How well do first-principles methods describe Cs2SiAs2 (Ibam)?

Volume. Measurements give 35.06 Å³/atom (diffraction). Calculations give 35.99 Å³/atom with r2SCANh, 37.29 Å³/atom with DFT-PBE, 32.15 Å³/atom with PET-OMAD-S+D3(BJ) (machine-learned potential), 34.66 Å³/atom with HSEsol, 32.66 Å³/atom with PBEsol+D3(BJ), 35.24 Å³/atom with rev-vdW-DF2, 34.69 Å³/atom with DFT-PBEsol, 35.73 Å³/atom with MACE-MPA-0 (machine-learned potential), 36.44 Å³/atom with DFT-HSE06, 36.16 Å³/atom with DFT-r2SCAN and 34.95 Å³/atom with r2SCAN+rVV10.